Calculated properties

[r2SCANh] Rb4WO5 (I4): computed smallest valence-to-conduction band separation at the same k-point = 4.33 eV, computed band-gap energy (incl. SOC) = 4.33 eV, density ρ = 5.03 g/cm3, energy relative to the most stable decomposition products = 22 meV atom⁻¹
[HSE06] Cs2Ga2Te3Se (Imm2): computed smallest valence-to-conduction band separation at the same k-point = 2.22 eV
[r2SCAN] Li6Cd5Se6S2 (P-4m2): computed smallest valence-to-conduction band separation at the same k-point = 1.54 eV
[HSE06+D3] MgH2SO4F2 (P2_1/m): computed smallest valence-to-conduction band separation at the same k-point = 8.28 eV, density ρ = 2.28 g/cm3, energy relative to the most stable decomposition products = 45 meV atom⁻¹
[r2SCAN] LiZn4As3 (R-3m): computed smallest valence-to-conduction band separation at the same k-point = 0.62 eV
[HSE06] K2HgI4 (Fd-3m): computed smallest valence-to-conduction band separation at the same k-point = 2.64 eV
[r2SCAN] HfPtSn (F-43m): computed smallest valence-to-conduction band separation at the same k-point = 2.18 eV
[HSE06] Cs3BiBr6 (Fm-3m): computed smallest valence-to-conduction band separation at the same k-point = 4.24 eV
[HSE06] ThHfO4 (I4_1/a): computed smallest valence-to-conduction band separation at the same k-point = 6.65 eV, density ρ = 9.82 g/cm3, energy relative to the most stable decomposition products = 74 meV atom⁻¹
[HSE06] InBr (Cmcm): computed smallest valence-to-conduction band separation at the same k-point = 1.68 eV [measured: smallest direct gap = 2.33 eV (2 K, polarised reflection)]
[r2SCAN] elpasolite Rb2NaBiF6: computed smallest valence-to-conduction band separation at the same k-point = 5.61 eV
[HSE06] Cs4Li2In2Pb7 (C2): computed smallest valence-to-conduction band separation at the same k-point = 1.18 eV